| crystal | symmetry | method | result | lab value |
|---|---|---|---|---|
| Mg3Nb6O9F2 | P-3m1 | r²SCAN | formation energy from the elements -2.64 eV per atom | - |
| monoclinic Li11Rh7Pd4Ga22 | C2/m, #12 | r²SCAN | energy above the lowest-energy combination of other phases 3 meV per atom; DOS at EF 0.34 per eV per atom | - |
| cubic tungsten monocarbide | - | r2SCAN+rVV10 | volume per atom 10.3 Å^3/atom | WC (P-6m2): volume = 10.38 Å³/atom (300 K, diffraction) |
| trigonal Sc2O2Se(01-11) | P-3m1, #164 | r²SCAN | IP from the functional used for the slab 5.03 eV; E_vac − E_CBM with the slab's XC functional 3.60 eV | - |